Computed values

We ran PBEsol+DMFT on Co5AlCu [I4mm, no. 107] (biaxial ε∥ = -0.8%, (001) plane) and found that its calculated band-gap energy is 0.0 eV.
When Cs2PbF2I4 [I4/mmm, no. 139] is calculated with LDA (remark: doubtful), the harmonic average of the effective mass of holes over crystal directions is 0.831 m_0.
When Hf3Sc3Ru4Ir2 [P4/mmm, no. 123] is calculated with SevenNet-l3i5 (machine-learned potential), the elastic modulus C44 is 42.76 GPa, the Hill-averaged Poisson ratio is 0.383, the longitudinal wave velocity of the polycrystalline aggregate is 4.665 km s⁻¹, the polycrystalline transverse sound velocity is 2.033 km s⁻¹ and the θD from the mean sound velocity is 266.5 K.
When SiO2 [P21, no. 4] (shear strain of +3% between the [100] and [010] directions) is calculated with r2SCAN+D3(BJ), the calculated band-gap energy is 6.4 eV. Measurements on unstrained SiO2 (hexagonal, P3121) find a band gap of 8.9 eV (direct).
We ran optB88-vdW on LaScAl2O6 [P-3m1, no. 164] (+1% uniaxial deformation along [11-20]) and found that its mean atomic volume is 12 Å^3/atom.
We ran r²SCAN on Pt7Al [Fm-3m, no. 225] (+1% uniaxial deformation along [111]) and found that its calculated band-gap energy is 0.0 eV.
We ran HSEsol on Sr2SnSb2 [Cmc21] and found that its calculated lowest direct band-gap energy E_dir is 0.744 eV.
When HfSi3C4 [Amm2, no. 38] (Pm-ordered) is calculated with PBEsol, the mean atomic volume is 12 Å^3/atom.
We ran PET-OMat-S (machine-learned potential) on PuIn2 [Cmmm] (+1.5% biaxial strain in the (100) plane) (remark: not the ground state) and found that its energy relative to the unstrained structure is 2.240 meV per atom and its average in-plane stress (tensile positive) is 0.913 GPa.
We ran MGGAC on epsilon-Fe (UUD spin structure) and found that its density of states within about 0.4 eV of the Fermi energy is 0.877 states/eV per atom, its spin polarization near the Fermi level is -12.22 % and its largest on-site spin moment is 2.418 μB. As measured, Fe (γ, Fm-3m) has an ordered moment of 0.7 μB (for Fe, neutron diffraction).
When MgPbSe2 [P4/mmm, no. 123] is calculated with WC, the elastic modulus C44 is 22.08 GPa, the Hill-averaged Poisson ratio is 0.258, the longitudinal wave velocity of the polycrystalline aggregate is 4.042 km s⁻¹, the polycrystalline transverse sound velocity is 2.307 km s⁻¹ and the θD from the mean sound velocity is 259.0 K.
We ran AFQMC on rock-salt MgS [Fm-3m] and found that its mean atomic volume is 17 Å^3/atom. Experimentally, it has a volume of 17.61 Å³/atom (diffraction).
When Y4V3GaO12 [P-1, no. 2] (at the lattice parameters of Y4Al3GaO12) is calculated with PBEsol, the net spin moment is 0.3 μB per atom.
We ran r²SCAN on VIrCoGa [F-43m, no. 216] (remark: doubtful: the average over energy may be far from the value at the Fermi level itself, and can even change the other way) and found that its density of states within about 0.2 eV of the Fermi energy is 0.348 states/eV per atom.
We ran r2SCAN+rVV10 on C10H10Cl2HgN6O2 [P-1, no. 2] (remark: doubtful) and found that its harmonic average of the effective mass of holes over crystal directions is 1.728 m_0.
When Mo4Ru2NiAl9 [P4mm] is calculated with BEEF-vdW, the mean atomic volume is 15 Å^3/atom.